Calculated properties

K2NiF4-type strontium orthotitanate was studied in LDA+U, where its computed band gap equals 2.38 eV. Experimentally, it has a band gap of 3.52 eV (powder, 295 K, diffuse reflectance).
GaAl3AsBi3 [No. 156] was studied in HSE06, where its computed band gap equals 0.00 eV.
Within revTPSS, LaIrPoO6 [No. 149] is found to have a computed band gap of 0.46 eV.
Within HSE06, BaSr5O6 [P-62m] is found to have a computed band gap of 4.33 eV.
Mg3Zn3S2Se4 [No. 8] (+2% uniaxial strain parallel to [010]) was studied in revPBE0, where its computed band gap equals 3.75 eV.
TaVSi4 [No. 8] was studied in HSE06, where its computed band gap equals 0.00 eV.
Pt4Si3Ge [Pm] (-3% uniaxial strain along [001], other dimensions held) was studied in HISS+SOC, where its computed band gap equals 0.00 eV.
InBPSb [No. 160] (-1% uniaxial strain parallel to [0001]) was studied in B1WC, where its computed band gap equals 1.24 eV.
Zn3Al2 [No. 139] was studied in r2SCAN, where its computed band gap equals 0.00 eV.
Within PBEsol+DMFT, VAu5 [No. 10] (under biaxial strain of +1.5% in the (001) plane) is found to have a computed band gap of 0.00 eV.
Sc2S3 (scandium(III) sulfide) [No. 11] was studied in ωB97X, where its computed band gap equals 7.08 eV. Experiment gives Sc2S3 (Fddd) a band gap of 2.53 eV (powder, diffuse reflection spectroscopy).
Within PBE0, GaAlB2P4 [No. 6] (under biaxial strain of -2.4% in the (100) plane, other dimensions fixed) is found to have a computed band gap of 1.61 eV.
NaLiTeO4 [No. 82] was studied in TASK, where its computed band gap equals 4.71 eV.
Within HISS+SOC, ordered In0.75Al0.25P [No. 121] (under biaxial strain of -2.4% in the (100) plane, other dimensions fixed) is found to have a computed band gap of 2.51 eV. Experiment gives In0.75Al0.25P (alloy, P63mc) a band gap of 2.05 eV (nanostructure, 300 K, cathodoluminescence).
Within PBEsol, W5Ag [Cmmm] (+2% biaxial strain in the (001) plane) is found to have a computed band gap of 0.00 eV.
MgZn4Se2Te3 [No. 119] was studied in HSE06, where its computed band gap equals 2.09 eV.